Simulation summary

With HSE06, we obtain for AlGa2P2Sb [Imm2, No. 44] a calculated band gap of 1.45 eV. With HSE06, we obtain for Pb4Na2Rb2Sb3As [Cm, No. 8] a calculated band gap of 0.58 eV. Calculations on PbCa2I6 [P-31m, No. 162] with LDA yield a calculated band gap of 3.21 eV. Calculations on Al5CuY3 [P-62m, No. 189] with vdW-DF3-opt1 yield a calculated band gap of 0.00 eV. Calculations on Sn2Cr [Fddd, No. 70] with HSE06 (remark: not the ground state) yield a calculated band gap of 0.00 eV. When bulk Nb2Se3 (P21/m) is measured, the band gap is 0 eV (a metal, no gap). Calculations on a two-dimensional (2D) nanosheet of Nb2Se3 [P3m1, No. 156] (2 layers) with rVV10 yield a calculated band gap of 0.00 eV. With optB88-vdW, we obtain for the (100) surface of BaAgCuSb2 [P4/nmm] (9.4 Å film) a calculated band gap of 0.00 eV. With HSE06, we obtain for the (11-20) surface of Pb2Cd2SnSe5 [R-3m] (8.4 Å film) a calculated band gap of 1.48 eV.